First-principles data

Within PBE, L12 ScGa3 [Pm-3m] is found to have a volume of 17.6 Å³ per atom. Experimentally, it has a volume of 17.17 Å³/atom (diffraction).

altaite (PbTe) (+0.5% equibiaxial strain in (001)) was studied in GFN1-xTB (tight binding), where its volume equals 30.5 Å³ per atom. In the lab, unstrained PbTe (Fm-3m) shows a volume of 33.73 Å³/atom (diffraction).

TiNbI6 [Fm-3m] (P = 1 GPa) was studied in MACE-MPA-0 (machine-learned potential), where its volume equals 42.0 Å³ per atom.

Within MACE-MPA-0 (machine-learned potential), Ga5AlN6 [P3m1] (-2.4% biaxial strain in the (0001) plane) is found to have a volume of 11.1 Å³ per atom.